Computed values

PBE run on SrCu2Sb2 in P4/nmm, neutral Cu-on-Sb antisite (5-fold site), 30-atom cell finished: density of states within about 0.4 eV of the Fermi energy = 0.252 states/eV per atom
LDA run on ZrSeTe in P-6m2, neutral Te-on-Se antisite, 24-atom cell finished: density of states within about 0.4 eV of the Fermi energy = 0.551 states/eV per atom
r²SCAN run on HfZr2N3 in I4/mmm, C dopant on a N site (next to 4 Hf and 2 Zr), 6.67% C finished: density of states within about 0.4 eV of the Fermi energy = 0.286 states/eV per atom
r²SCAN run on Hf2ZrTiN4 in P2/m, neutral Hf-on-Zr antisite, 32-atom cell finished: density of states within about 0.4 eV of the Fermi energy = 0.368 states/eV per atom
r²SCAN run on PdZn3 in P-6m2, neutral Zn vacancy (next to 12 Zn), 36-atom cell finished: density of states within about 0.4 eV of the Fermi energy = 0.323 states/eV per atom
LDA run on PbSiGe2 in R3m, neutral H interstitial, 28-atom cell finished: density of states within about 0.4 eV of the Fermi energy = 0.217 states/eV per atom
RPBE run on L12 Fe3Ge finished: density of states within about 0.4 eV of the Fermi energy = 0.817 states/eV per atom, spin polarization P close to the Fermi level = -45.47 %, maximum local spin moment = 2.093 Bohr magnetons; vs lab value: ordered moment 2.2 μB (for Fe, by magnetisation measurements)
PBE run on SnGe9 in R3m, Al substituting for Sn, 1 in 4 finished: density of states within about 0.4 eV of the Fermi energy = 0.085 states/eV per atom
PBE run on HfTiN2 in P4/nmm, C dopant on a N site (next to 5 Hf and 1 Ti), 6.25% C finished: density of states within about 0.4 eV of the Fermi energy = 0.379 states/eV per atom
PBEsol run on Nb7MoN8 in Pmm2, neutral Nb vacancy (site 5 of 5), 32-atom cell finished: density of states within about 0.4 eV of the Fermi energy = 0.288 states/eV per atom
WC run on V2NbC3 in P-3m1 finished: density of states within about 0.4 eV of the Fermi energy = 0.525 states/eV per atom
PBEsol run on ThRhGa in P-62m, Zr dopant on a Th site, 11.1% Zr finished: density of states within about 0.4 eV of the Fermi energy = 0.653 states/eV per atom